Task: estimate the B3LYP result for γ'-MoC (space group No. 194).
Answer: ΔE_f 0.21 eV atom⁻¹
In experiments on MoC (phase not stated), the formation enthalpy is -28.5 kJ/mol (298.15 K).

Q: What does GGA-PBE give for SmBiW2O9 (space group No. 62)?
A: The a-axis length is 32.896 Å, the length of lattice vector b is 5.736 Å and the c is 4.029 Å.
Experiment gives it a = 32.38, b = 5.664, c = 3.996 Å (293 K, diffraction, on the paper's own axes).